BLYP predicts that the (100) face of tetragonal MgTaNbO6 (magnesium tantalum niobium oxide) in P-421m (9.5 Å thin film) has an ionization energy of 7.79 eV. DFT-PBE gives the monoclinic SrSiN2(010) surface in P21/c (7.3 Å thin film) an ionization energy of 3.53 eV. In the lab, the (110) surface of GaP (F-43m) shows an ionisation energy of 6.01 eV ((110) face). DFT-PBE predicts that the (110) surface of zinc-blende GaP in F-43m (11.7 Å film) has an ionization energy of 5.32 eV. DFT-PBEsol gives a slab model of the (001) surface of TeO2 (thickness ~9 Å, Se replacing the outermost Te atoms) an ionization energy of 6.13 eV. RPBE predicts that the (11-20) face of trigonal GaAlN2 (gallium aluminum nitride) in P3m1 (6.3 Å thin film) has an ionization energy of 5.69 eV. DFT (r2SCAN) predicts that a slab model of the (001) surface of SiO2 (approximately 9 Å thick) has an ionization energy of 8.20 eV. DFT-PBE gives the (010) face of monoclinic Sc4AlInN6 (scandium aluminum indium nitride) in C2/m (9.4 Å thin film) an ionization energy of 3.52 eV. PBE0@PBE predicts that the (100) surface of HfZrO4 in Pmmn (3.5 Å film) has an ionization energy of 7.53 eV. DFT-PBEsol predicts that the (11-20) face of rhombohedral CdZnO2 (cadmium zinc oxide) in R3m (8.3 Å thin film) has an ionization energy of 5.64 eV. PBE+D4 predicts that the (11-20) surface of In2PAs in R3m (8.6 Å film) has an ionization energy of 5.02 eV. WC gives a (001) film of MgO (about 10 Å thick, with Ge for the outermost Mg) an ionization energy of 5.01 eV. rev-vdW-DF2 predicts that a nanosheet of monoclinic Ga4TeSeS2 in Cm (N = 2 layers) (remark: doubtful) has an ionization energy of 5.76 eV. optB86b-vdW gives the monoclinic Ge2STe(010) surface in Cm (11.9 Å thin film) an ionization energy of 4.93 eV. LAK gives a nanosheet of WTe2 (tungsten telluride) an ionization energy of 4.63 eV. DFT-PBE gives a slab model of the (10-10) surface of Al6C3SeS2 (~10 Å thick ({11-20} of the parent hexagonal lattice), outermost Al replaced by In) an ionization energy of 4.43 eV. DFT (LDA) gives the (11-20) face of trigonal BaCa2Sb2 (barium calcium antimonide) in P-3m1 (7.6 Å thin film) an ionization energy of 3.97 eV.